GGA-PBE predicts that C5 Ti1 W3 Zr1 in R3m ((0001)-plane biaxial strain: +2.4%, cell clamped out of plane) has a theoretical band gap of 0.00 eV. LAK gives Cd1 Cu1 O2 in P4/mmm a theoretical band gap of 0.00 eV. GGA-PBE predicts that CaZrP2 in R-3m has a theoretical band gap of 0.00 eV. r²SCAN gives Ti2Pt2GeSi in P-4m2 (+1.5% biaxial strain in the (001) plane) a theoretical band gap of 0.96 eV. HSE predicts that BiScN2 in C2/m has a theoretical band gap of 0.80 eV. HSE06@PBE predicts that HfO2 in Pca21 has a theoretical band gap of 6.30 eV. Experimentally, HfO2 (amorphous) has a band gap of 5.7 eV (electron energy loss spectroscopy). GGA-PBEsol predicts that NbZr3O8 in I4/mmm has a theoretical band gap of 0.00 eV. HSE gives Ba4HfZrTi2O12 in Amm2 (+2% biaxial strain in the (100) plane) a theoretical band gap of 3.91 eV. HSE06@PBE gives Ba2 Bi1 O6 Ta1 in Amm2 (space group Cm before optimization) a theoretical band gap of 1.38 eV. Experiment gives Ba2 Bi1 O6 Ta1 (R-3) a band gap of 3.2 eV (film, 40 nm, optical absorption). LDA gives Ga1 Ni3 Sb1 Zn3 in Amm2 a theoretical band gap of 0.00 eV. r²SCAN gives an atomically thin sheet of Ga1 Se1 a theoretical band gap of 2.48 eV. PBE+SOC predicts that C1 Nb2 Si1 in P4/mmm (biaxially strained by +1% in the (001) plane) has a theoretical band gap of 0.00 eV. PBEsol+D3(BJ) predicts that Br1 Cl1 Li6 O2 in P4/mmm (+3.6% uniaxial deformation along [001]) has a theoretical band gap of 4.43 eV. HSEsol gives cubic BaZrO3 (sheared by +1.5% between the [001] and [110] axes) a theoretical band gap of 4.54 eV. Measurements on unstrained BaZrO3 (cubic perovskite, Pm-3m) find a band gap of 4.76 eV (UV-visible transmittance). r²SCAN gives O6 Sn1 Sr2 Ti1 in I4/m (+3% uniaxial deformation along [001]) a theoretical band gap of 3.21 eV. PBE0@PBE predicts that WMo2S6 in P3m1 (+2% uniaxial strain along [11-20], other dimensions held) has a theoretical band gap of 1.92 eV. revPBE gives CoPtAgAl in F-43m (on the lattice of RuPtAgAl) a theoretical band gap of 0.00 eV. GGA-PBE predicts that Co2 Pd1 Pt1 in Cmmm (-2% uniaxial deformation along [001]) has a theoretical band gap of 0.00 eV. HSE gives Te1 Zn1 in R3m a theoretical band gap of 2.26 eV. When Te1 Zn1 (cubic, F-43m) is measured, the band gap is 2.26 eV (300 K). LDA predicts that Cd1 Cr2 Te4 in Fd-3m has a theoretical band gap of 0.00 eV. BLYP gives N8 Nb7 Zr1 in Pmmm a theoretical band gap of 0.00 eV. LDA predicts that Ag3 Au2 Pd1 Sn2 in Pm ((010)-plane biaxial strain: +1%, cell clamped out of plane) has a theoretical band gap of 0.00 eV. GW (G0W0 from PBE) predicts that ZrSiO4 in F-43m has a theoretical band gap of 6.84 eV. Experimentally, ZrSiO4 (amorphous) has a band gap of 6.0 eV. GGA-PBEsol gives TaSbO5 in I4mm (at 1.5 GPa) a theoretical band gap of 1.87 eV. TPSS gives ZrTi3N4 in C2/m (+1.5% uniaxial strain along [001]) a theoretical band gap of 0.00 eV. PW91 gives Ga1 In1 N2 in P3m1 a theoretical band gap of 0.36 eV. When In0.5Ga0.5N (alloy, wurtzite, P63mc) is measured, the band gap is 1.75 eV (film, 295 K, optical absorption). HSE06@PBE gives AlInGa6As8 in I-42m a theoretical band gap of 1.45 eV. r²SCAN gives C3 Ge2 Pb1 in P3m1 a theoretical band gap of 0.86 eV. GW (G0W0 from LDA) gives t-ZrO2 a theoretical band gap of 5.73 eV. In the lab, it shows a band gap of 5.8 eV (tetragonal). GGA-PBEsol predicts that Bi1 Li1 O3 in R-3c (with the lattice vectors of LiNbO3) has a theoretical band gap of 1.14 eV. As measured, unstrained Bi1 Li1 O3 (Pccn) has an optical gap of 1.63 eV (diffuse reflectance). HSE06@PBE gives LaYAl2O6 in R32 a theoretical band gap of 6.70 eV. LDA gives C1 Pb1 Se1 Ti1 in R3m (biaxially strained by +1.5% in the (0001) plane) a theoretical band gap of 0.35 eV.